Calculated properties

Q: What does LC-ωPBE give for monoclinic Hg3MgS4 (space group C2/m)?
A: The volume is 21 Å³ per atom.

In experiments on Ag2O3 (Fdd2), the volume is 12.36 Å³/atom (diffraction).
Q: What does DFT (r2SCAN) give for Ag2O3 (space group Fdd2)?
A: The volume is 13 Å³ per atom.

Task: estimate the DFT (PBEsol) result for cubic ZnCoRuTa (space group F-43m).
Answer: volume 13 Å³ per atom

Task: estimate the optB88-vdW result for trigonal Zn2LaGe2 (space group P-3m1).
Answer: volume 23 Å³ per atom

Q: What does DFT (r2SCAN) give for monoclinic Cs2SiS3 (space group C2/m)?
A: The volume is 34 Å³ per atom.

Q: What does hybrid DFT (HSE06) give for Hf3Rh3Ni2B (space group P-62m)?
A: The volume is 14 Å³ per atom.

Q: What does vdW-DF-cx give for monoclinic Ag2PdNiO4 (space group P2/m) (under biaxial strain of +1% in the (001) plane)?
A: The volume is 13 Å³ per atom.

Q: What does PBEsol0 give for trigonal Pd2RaBaO6 (space group P3m1)?
A: The volume is 15 Å³ per atom.

Task: estimate the hybrid DFT (HSE06) result for tetragonal Zn2Ag3Ta (space group P4/mmm).
Answer: volume 17 Å³ per atom

When Ti2N (P42/mnm) is measured, the volume is 12.37 Å³/atom (diffraction).
Q: What does r2SCAN+SOC give for ε-Ti2N (space group P42/mnm)?
A: The volume is 12 Å³ per atom.

Q: What does GAM give for tetragonal MgCa4Ba (space group P4/mmm)?
A: The volume is 42 Å³ per atom.

Task: estimate the HSE06+D3(BJ) result for MgPb2I6 (space group C2/m) (-3% uniaxial strain along [010]).
Answer: volume 37 Å³ per atom

Task: estimate the DFT (PBEsol) result for In2Ga4AsP3Bi2 (space group C2).
Answer: volume 26 Å³ per atom

In experiments on Ti3Ag (P4/mmm), the volume is 17.31 Å³/atom (diffraction).
Q: What does DFT (PBEsol) give for Ti3Ag (space group P4/mmm)?
A: The volume is 17 Å³ per atom.

Q: What does DFT (LDA) give for trigonal SnHf2Se6 (space group P-3m1) (under biaxial strain of +0.5% in the (0001) plane)?
A: The volume is 24 Å³ per atom.

Q: What does r2SCAN+rVV10 give for rhombohedral TiHf2Te6 (space group R-3)?
A: The volume is 30 Å³ per atom.